DFT results

crystal & space group & system & measured & functional & volume [Å³ per atom] \\
\hline
B2 AlRu & - & - & volume = 13.39 Å³/atom (diffraction) & GGA-PBEsol & 13.2 \\
MgZn3O4 & P3m1 & -1.2% biaxial strain in the (0001) plane & - & GGA-PBEsol & 11.7 \\